| crystal | symmetry | system | observed | functional | remark | ionization energy [eV] |
|---|---|---|---|---|---|---|
| KCrS2 | R-3m | (11-20) surface, 7.2 Å film | - | r²SCAN | - | 3.76 |
| In4GaP3As2 | R3m | (11-20) surface, 4.2 Å film | - | PBE+D3 | - | 5.31 |
| KSbSe2 | P2/c | (001) surface, 6.3 Å film | - | LDA | - | 5.10 |
| 3R-MoSSe | - | nanosheet, 1 layer | - | LDA | doubtful | 6.13 |
| (110) cubic aluminum antimonide AlSb surface | F-43m | 4.4 Å film | ionisation energy = 5.22 eV ((110) face) | r2SCAN+rVV10 | - | 5.36 |
| monoclinic ordered WS0.5Se1.5 | C2/m | nanosheet, 1 layer | - | LDA | doubtful | 5.61 |
| KLaTi2O6 | I-42m | (100) surface, 11.1 Å film | - | GGA-PBE | - | 5.98 |
| (110) tetragonal ordered PbS0.5Se0.5 surface | P4/mmm | 12.0 Å film | - | WC | - | 4.41 |
| Ge5S2Te3 | Cm | (010) surface, 8.0 Å film | - | HSE06@PBE | - | 4.98 |
| tetragonal BrCaH | P4/nmm | nanosheet, 1 layer | - | r2SCAN+D4 | - | 7.20 |
| (11-20) trigonal ordered Cd0.5Hg0.5S surface | P3m1 | 4.2 Å film | - | GGA-PBE | - | 5.94 |
| hafnium zirconium platinum sulfide HfZrPtS6 | - | nanosheet | - | HSE06@PBE | - | 6.85 |